When ZrNbTi2O8 (space group C222) is calculated with LAK, the net magnetic moment μ is 0.08 μ_B/atom.
When MnGeO₃ (space group R3c) (at 10 GPa) is calculated with HSEsol (remark: not the ground state), the calculated band gap E_g is 2.72 eV.
When magnesite (MgCO3) (space group R-3c) is calculated with PBE, the ε_s is 7.0. Experiment gives it a static permittivity of 6.61 (powder, coaxial line at 900 MHz).
We ran PBEsol on Hf₃GeO₈ (space group P-4m2) and found that its average volume per atom is 10.6 A^3/atom.
When Fe₄CoPd₂Ni (space group R3m) is calculated with EAM (force field), the average volume per atom is 12.3 A^3/atom.
We ran PBE on chalcopyrite ZnSnAs₂ and found that its formation energy from the elements is -0.19 eV atom⁻¹. Experimentally, it has a formation enthalpy of -58.6 kJ/mol.
We ran LDA on PbBe2Ge2 (space group P4/nmm) (+3% uniaxial strain along [100]) and found that its calculated band gap E_g is 0.00 eV.
We ran LDA on Ni₂Cu₅ (space group R-3m) (+2.4% biaxial strain in the (0001) plane) and found that its relative change in the (0001) interplanar spacing is -1.769 %.
We ran PBE on RuCoNiSi₆ (space group P3m1) (-1.5% uniaxial strain along [0001]) and found that its average volume per atom is 13.7 A^3/atom.
When LiNbO3-type MnSnO₃ is calculated with PET-OMat-S (machine-learned potential), the average volume per atom is 12.3 A^3/atom. Measurements on MnSnO3 (R-3) find a volume of 12.02 Å³/atom (diffraction).
We ran bond-order (force field) on ZnCd₃Te₄ (space group P-43m) and found that its lowest ω_opt(Γ) (< 0 if imaginary) is 71.57 cm^-1.
We ran LDA on FeCoPtNi (space group Pmmm) (+3% shear strain between [010] and [100]) and found that its net magnetic moment μ is 1.31 μ_B/atom. Experiment gives unstrained Fe0.25Co0.25Ni0.25Pt0.25 (alloy, Fm-3m) a saturation moment per atom of 1.456 μB (50 K, isothermal magnetization curve).
When ZnPb₂SiO₅ (space group P3m1) is calculated with rev-vdW-DF2, the calculated band gap E_g is 0.00 eV.
When NbTaCSi (space group P4/mmm) is calculated with PW91, the mean density of states in a window of roughly ±0.2 eV centred on E_F is 0.518 states/eV per atom and the average v_F is 5.966 10⁵ m/s.
When a sheet of InSbTe3 (+1.5% biaxial strain in its plane) is calculated with PBEsol+D3+SOC (remark: doubtful), the ionisation energy is 4.88 eV.
We ran MACE-MPA-0 (machine-learned potential) on MnS₂ (space group Pa-3) (-2.25% uniaxial strain along [111]) and found that its average volume per atom is 13.6 A^3/atom.